* trigonal Ti3FeAl3Si2 in P31m, Fe_{Ti}^× defect, 27-atom cell: hybrid DFT (HSE06) (remark: doubtful) total magnetization of the cell 2.475 μB
* Au6GeBi2 in P-3m1, (0001) surface, 11.6 Å film: hybrid DFT (HSE06) DOS within ~0.2 eV of EF 0.309 states/eV per atom
* tetragonal Ti5MnRh4 in P4/mmm, (101)-oriented surface, 11.6 Å film: DFT (PBEsol) E_vac − EF 3.84 eV
* tetragonal USiSe in I4/mmm, Se_{i}^× defect, 30-atom cell: DFT (PBEsol) DOS within ~0.4 eV of EF 1.756 states/eV per atom, spin polarization around the Fermi energy 67.96 %, total magnetization of the cell 19.48 μB, max. atomic spin moment ms 1.798 μB
* monoclinic Y6ZnTe3S2 in C2/m, I_{Te} defect (site 1 of 2), 1 in 9: optB88-vdW (remark: doubtful: it includes the strain energy of another functional's geometry) ΔE_sub 0.74 eV
* monoclinic VPtS4 in C2/m, atomically thin sheet, 1 layer: DFT (PBEsol) E_vac − EF 5.93 eV
* cubic K2Pt in Fm-3m, (311)-oriented surface, 11.3 Å film: hybrid DFT (HSE06) electron affinity 2.02 eV
* triclinic Cs2Hg3Ge2S8 in P-1, (001)-oriented surface, 8.5 Å film: DFT (LDA) E_vac − E_VBM 5.76 eV
* α-quartz GeO2 in P3121, Zn substituting for Ge, 1 in 9: DFT (LDA) total magnetization of the cell 2 μB, max. atomic spin moment ms 0.285 μB
* trigonal ScPbIO6 in P312, Sc_{i}^× defect, 27-atom cell, from the pure elements: MACE-MPA-0 (machine-learned potential) formation enthalpy -5.77 eV
* SrMnNiGe2 in I-4m2: PBEsol+DMFT largest persistent d-electron local moment in the paramagnet 2.883 μB, max. instantaneous d moment 3.210 μB
* cubic Cs2PoI6 in Fm-3m, (111)-oriented surface, 6.8 Å film: DFT (LDA) electron affinity 4.33 eV
* La3Pt2In3 in P-62m, neutral La vacancy, 24-atom cell, from the pure elements: DFT (r2SCAN) formation enthalpy 3.56 eV
* monoclinic ordered In0.5Al0.5P0.5As0.5 in Cm, (010)-oriented surface, 6.1 Å film: hybrid DFT (HSE06) mean nearest-neighbour distance 2.422 Å, film thickness (nucleus to nucleus) 4.707 Å, minimum interatomic distance 2.317 Å
* cubic Mn6FeGaN2 in Fm-3m, P_{N} defect, 1 in 8: DFT (r2SCAN) ΔE_sub 2.63 eV
* Ti6CN2O3 in C2/m: MACE-MPA-0 (machine-learned potential) formation energy -2.11 eV per atom
* orthorhombic Pb2SnS3 in Immm, (001)-oriented surface, 12.4 Å film: TASK electron affinity 2.12 eV
* monoclinic CsRbK4Br6 in C2/m: EV93 (remark: doubtful) reciprocal of the direction-averaged inverse hole effective mass 1.696 m_0
* hexagonal Ti4Co3 in P63/m, (0001)-oriented surface, 10.5 Å film: DFT (r2SCAN) mean nearest-neighbour distance 2.344 Å, film thickness (nucleus to nucleus) 8.791 Å, minimum interatomic distance 2.313 Å
* tetragonal Co8Si in I4/mmm: r2SCAN+rVV10 total magnetic moment per atom 1.54 μB/atom
* Ti6Ga2N in P4/mmm, Si substituting for Ga, 1 in 8: HISS DOS within ~0.4 eV of EF 0.522 states/eV per atom
* orthorhombic Co2FeIn in Immm: r2SCAN+rVV10 cell volume per atom 13.0 A^3/atom [experiment: Co2FeIn (Fm-3m): volume 11.67 Å³/atom (diffraction)]
* orthorhombic ordered Sn0.25Ge0.75Se0.75Te0.25 in Amm2: B3LYP calculated bandgap 1.04 eV
* tetragonal Co2AgAl2 in I4/mmm: DFT (PBEsol) crystallographic density Dx 7.121 g cm⁻³, mean nearest-neighbour distance 2.510 Å, mean bond length at the Ag site for 14-fold coordination 2.907 Å
* orthorhombic ordered Hf0.5Zr2.5GaO in Amm2: HSEsol+SOC (remark: doubtful: it includes the strain energy of another functional's geometry) excess enthalpy over a mechanical mixture of Cmcm Zr3GaO and Cmcm Hf3GaO -0.658 meV per atom
* rhombohedral In3Te4 in R-3m, Gd_{In} defect (site 1 of 2), 1 in 12: rVV10 cell parameter a 4.412 Å, c-axis lattice parameter 40.88 Å, average bond length at the dopant site (6 nearest neighbors) 3.146 Å, per-atom volume change ΔV/V0 1.465 %
* Zr7P4 in P-1, S substituting for P (site 4 of 4), 1 in 16: DFT (r2SCAN) DOS within ~0.4 eV of EF 0.599 states/eV per atom
* tetragonal ZnRu7Si8 in I4/mmm, close pair: r2SCAN+D3(BJ) DOS within ~0.4 eV of EF 0.239 states/eV per atom
* Cu2Al2STe3 in C2, P substituting for S, 1 in 4: DFT (r2SCAN) ΔE_sub 1.41 eV
* monoclinic Zr3MoVRuSi3 in Pm: DFT (PBEsol) calculated bandgap 0.00 eV
* trigonal Ga3Al5N7P in P3m1, Sc_{Al} defect (site 1 of 5), 1 in 15: DFT (r2SCAN) ΔE_sub -0.50 eV
* tetragonal BaMnPF in P4/nmm, (100)-oriented surface, 3.9 Å film: DFT (r2SCAN) total magnetic moment per atom 1.00 μB/atom